Simulation summary

| compound | space group | method | remark | result | expt. |
|---|---|---|---|---|---|
| La3Ni4Si2 | C2/m | r²SCAN | metallic, and in good metals electrons carry most of the heat | Pugh's ratio B/G 3.02; longitudinal wave speed c_L 4.20 km s⁻¹; shear-wave speed c_s 2.01 km s⁻¹; average elastic wave velocity v_m 2.27 km s⁻¹; θ_D 250 K; amorphous limit of the lattice thermal conductivity 0.63 W/(m·K) | - |
| Ag2FeNpO6 | C2/m | r2SCAN+U | - | number of 4d electrons per silver atom in filled states 9.8; centroid of the occupied Ag 4d PDOS (E_VBM = 0) -1.59 eV; number of 3d electrons per iron atom in filled states 5.6; centroid of the occupied Fe 3d PDOS (E_VBM = 0) -6.15 eV; number of 6d electrons per neptunium atom in filled states 1.8; centroid of the occupied Np 6d PDOS (E_VBM = 0) -4.26 eV | - |
| C11H17NO3 | P1 | r2SCAN+rVV10 | - | nearest-neighbour bond length d(C–H) 1.07 Å; nearest-neighbour bond length d(C–N) 1.30 Å; minimum C–C interatomic distance 1.35 Å; nearest-neighbour bond length d(C–O) 1.36 Å | - |
| LaZn3Al | Cmme | r²SCAN | - | absorption cross section per unit volume of a small sphere in water from 400 to 700 nm 15 μm²/μm³; absorption cross section per unit volume of a small sphere in water from 700 to 1350 nm 6.5 μm²/μm³ | - |
| B2 AuZn | - | r²SCAN | - | bulk modulus K 137 GPa | bulk modulus = 138.4 GPa (single crystal, from measured elastic constants) |
| LuPdIn | P-62m | r²SCAN | - | ħω_p 4.03 eV; r.m.s. Fermi speed 4.23 ×10⁵ m/s; ρ·λ 15.2 ×10⁻¹⁶ Ω m²; lowest Drude plasma frequency 3.35 eV; maximum plasma frequency 5.13 eV; resistivity × MFP along the best axis 9.49 ×10⁻¹⁶ Ω m² | - |
| BaPd2Bi2 | P21/m | r2SCAN+rVV10 | - | total DOS at the Fermi energy calculated with SOC 0.50 per eV per atom | - |
| PdSnF6 | R-3 | r²SCAN | - | magnetization M 0.0 μB/atom | - |
| K4Y3UTe8 | R-3m | r2SCAN+rVV10 | - | on-site magnetic moment m_U 2.80 μB | - |
| CaPt2In7 | I4/mmm | r²SCAN | - | spectral width of the hyperbolic regime 0.00 eV; average interband ε₂ between 800 and 2500 nm 42 | - |
| ScHf3Zr2 | P-62m | r²SCAN | - | density of states at the Fermi level 0.61 per eV per atom | - |
| YbCu4Ga8 | I4/mmm | r²SCAN | - | absorption cross section per unit volume of a small sphere in water from 400 to 700 nm 8.3 μm²/μm³; absorption cross section per unit volume of a small sphere in water from 700 to 1350 nm 2.6 μm²/μm³ | - |